Li2TaNbO6 (R3), at 2.5 GPa / rev-vdW-DF2 / calculated lowest direct bandgap 4.117 eV
ZrS2 (zirconium sulfide), ultrathin sheet, ε_xx = +1.5%, other strain components zero, x ∥ shortest lattice vector / PBE / ionization energy 6.5 eV
Sn4SSeTe2 (P2/m), on the lattice of Ge4SSeTe2 / PBE / mean nearest-neighbour distance 2.836 angstrom / mean Sn-site bond distance (CN = 6) 2.896 angstrom
Co4GeSi3 (R3), (10-10) in-plane biaxial strain of -1.2% / PBEsol / E_strained − E_unstrained 4.369 meV per atom / mean in-plane normal stress in the tension-positive convention -5.220 GPa
corundum-type Ga2O3 / PBE0@PBE / calculated lowest direct bandgap 5.324 eV; vs lab value: smallest direct gap 5.32 eV (corundum)
BiSbTe2 (P3m1), -3.6% (0001) biaxial strain, out-of-plane dimension fixed / PBE+D3 / E_strained − E_unstrained 30.07 meV per atom / mean in-plane normal stress in the tension-positive convention -4.298 GPa
Na2FeO4 (sodium iron oxide) (Cmcm), spin-restricted / HSE06 (remark: doubtful: the step to a band edge, which was taken from another method's bands, may not hold here) / calculated lowest direct bandgap 0.939 eV
EuNi2GaSi (europium nickel gallium silicide) (I4mm) / PBE / ΔE_f -0.6 eV per atom
GeLi8O6 (P63cm), uniaxial strain ε = +1.5% along [1-100] / LDA / unit-cell parameter a 5.441 angstrom / c 10.47 angstrom / mass density 2.799 g/cc / mean nearest-neighbour distance 1.852 angstrom / shortest O–neighbor distance in the first coordination shell 1.744 angstrom / maximum first-shell bond length around oxygen 2.207 angstrom; vs lab value: unstrained GeLi8O6 (P63cm): a = 5.501, c = 10.722 Å (diffraction)
O2Ti-II / r2SCAN+rVV10 / calculated lowest direct bandgap 3.043 eV; vs lab value: O2Ti (anatase, I41/amd): smallest direct gap 3.98 eV (experiment quoted from earlier work)
TiF2Br2 (Cmmm), -2% biaxial strain in the (010) plane / PBE+D3(BJ) / maximum first-shell bond length around bromine 2.412 angstrom / ε_⊥ (normal to the (010) plane) 0.462 %
CaZrO3 (calcium zirconium oxide) (P3m1), (0001) in-plane biaxial strain of +1% / PBE / calculated E_gap 3.4 eV